{"compound": "(112̄0)-oriented Sr₂PdAl surface", "space_group": "R3m, rhombohedral", "system": "t_film = 4.4 Å", "method": "HSE03", "calculated VBM–CBM gap [eV]": 0.0}
{"compound": "TiCo₂NiSi₂", "space_group": "Pmn2₁, orthorhombic", "method": "HSE06", "calculated VBM–CBM gap [eV]": 0.0}
{"compound": "(010)-oriented AgMnO₄ surface", "space_group": "P2₁/c, monoclinic", "system": "t_film = 12.5 Å", "method": "HSE06", "calculated VBM–CBM gap [eV]": 2.2}
{"compound": "ZrW2O8", "space_group": "P-3m1", "system": "sheet, 2 layers", "method": "HSE06+D3(BJ)", "calculated VBM–CBM gap [eV]": 4.9, "expt.": "bulk ZrW2O8 (P213): band gap 4.0 eV"}
{"compound": "(001)-oriented PaCl₄ surface", "space_group": "I4₁/amd, tetragonal", "system": "t_film = 9.4 Å", "method": "r2SCAN", "calculated VBM–CBM gap [eV]": 0.2}
{"compound": "Ag2CrGaF8", "space_group": "Cmmm", "system": "(010) surface, 3.8 Å film", "method": "HISS", "calculated VBM–CBM gap [eV]": 5.3}
{"compound": "Mg3Hf2TiN6", "space_group": "C2/m", "system": "(100) surface, 13.2 Å film", "method": "HSEsol", "calculated VBM–CBM gap [eV]": 2.0}
{"compound": "Ru₂Co₄PtGeSi₄", "space_group": "I4mm, tetragonal", "method": "PBEsol", "calculated VBM–CBM gap [eV]": 0.0}
{"compound": "(112̄0)-oriented CaLaPd₄Ge₂ surface", "space_group": "P6̄m2, hexagonal", "system": "t_film = 8.7 Å", "method": "HSE06", "calculated VBM–CBM gap [eV]": 0.0}
{"compound": "(100)-oriented Ti₄Mo surface", "space_group": "I4/m, tetragonal", "system": "t_film = 3.6 Å", "method": "r2SCAN", "calculated VBM–CBM gap [eV]": 0.0}
{"compound": "(100)-oriented LaZn₃Al surface", "space_group": "I4mm, tetragonal", "system": "t_film = 8.6 Å", "method": "vdW-DF-cx", "calculated VBM–CBM gap [eV]": 0.0}
{"compound": "PbZnCd₂SSe₃", "space_group": "Pm, monoclinic", "method": "BLYP", "calculated VBM–CBM gap [eV]": 1.0}
{"compound": "(0001)-oriented hexagonal close-packed Sn surface", "system": "t_film = 16.0 Å", "method": "HSE12", "calculated VBM–CBM gap [eV]": 0.0, "expt.": "bulk Sn (α, Fd-3m): band gap 0.0 eV (300 K)"}
{"compound": "(112̄0)-oriented Zn₄SSe₃ surface", "space_group": "P3m1, trigonal", "system": "t_film = 7.9 Å", "method": "HSE06", "calculated VBM–CBM gap [eV]": 3.3}
{"compound": "La3AuS6", "space_group": "P-1", "system": "(110) surface, 14.2 Å film", "method": "r2SCAN", "calculated VBM–CBM gap [eV]": 0.9}
{"compound": "Hf₅ZrC₃O₂", "space_group": "P1, triclinic", "method": "r2SCAN", "calculated VBM–CBM gap [eV]": 0.0}
{"compound": "Al₂SiS", "space_group": "I4̄2d, tetragonal", "method": "HSE06", "calculated VBM–CBM gap [eV]": 1.8}
{"compound": "(010)-oriented Ti₂Nb₃N₅ surface", "space_group": "C2/m, monoclinic", "system": "t_film = 6.5 Å", "method": "PBEsol", "calculated VBM–CBM gap [eV]": 0.0}
{"compound": "HfGe", "space_group": "Cmcm, orthorhombic", "method": "HSE06", "calculated VBM–CBM gap [eV]": 0.0, "expt.": "HfGe (Pnma): band gap 0 eV (metallic, no gap)"}
{"compound": "Ag₄Ga₃", "space_group": "Fmm2, orthorhombic", "method": "PBEsol", "calculated VBM–CBM gap [eV]": 0.0}
{"compound": "HfTi₂Rh₄In", "space_group": "C2/m, monoclinic", "method": "HISS", "calculated VBM–CBM gap [eV]": 0.0}
{"compound": "RhPt2Al3", "space_group": "P4/mmm", "system": "(110) surface, 8.2 Å film", "method": "optB86b-vdW", "calculated VBM–CBM gap [eV]": 0.0}
{"compound": "(001)-oriented KNaRu₂O₆ surface", "space_group": "C2/c, monoclinic", "system": "t_film = 3.4 Å", "method": "PBEsol", "remark": "not the ground state; doubtful: the cells may be in different spin or electronic states, so their differences needn't come from the stated change", "calculated VBM–CBM gap [eV]": 0.5}
{"compound": "(110)-oriented Sc₂AgGa surface", "space_group": "P4/mmm, tetragonal", "system": "t_film = 7.0 Å", "method": "LDA", "calculated VBM–CBM gap [eV]": 0.0}
{"compound": "ScIn2N3", "space_group": "P3m1", "method": "HSE06", "calculated VBM–CBM gap [eV]": 1.7}
{"compound": "HfZrB4", "space_group": "P6/mmm", "system": "(11-20) surface, 9.4 Å film", "method": "HSE06", "calculated VBM–CBM gap [eV]": 0.0}
{"compound": "(110)-oriented WCr₄ surface", "space_group": "I4/m, tetragonal", "system": "t_film = 13.7 Å", "method": "vdW-DF-C09", "calculated VBM–CBM gap [eV]": 0.0}
{"compound": "Fe₂Pd₃Au", "space_group": "P4/mmm, tetragonal", "method": "TASK", "calculated VBM–CBM gap [eV]": 0.0}
{"compound": "Cs₂AlH₅", "space_group": "P4/mmm, tetragonal", "method": "rSCAN", "calculated VBM–CBM gap [eV]": 2.5}
{"compound": "(100)-oriented AgAl₃ surface", "space_group": "P4/nmm, tetragonal", "system": "t_film = 7.2 Å", "method": "HSE06", "calculated VBM–CBM gap [eV]": 0.0}
{"compound": "In₆TeSe₂S₁₂", "space_group": "I4/m, tetragonal", "method": "PBEsol", "calculated VBM–CBM gap [eV]": 1.3}
{"compound": "Hf2ZrC2N", "space_group": "P-3m1", "system": "(11-20) surface, 8.1 Å film", "method": "r2SCAN", "calculated VBM–CBM gap [eV]": 0.0}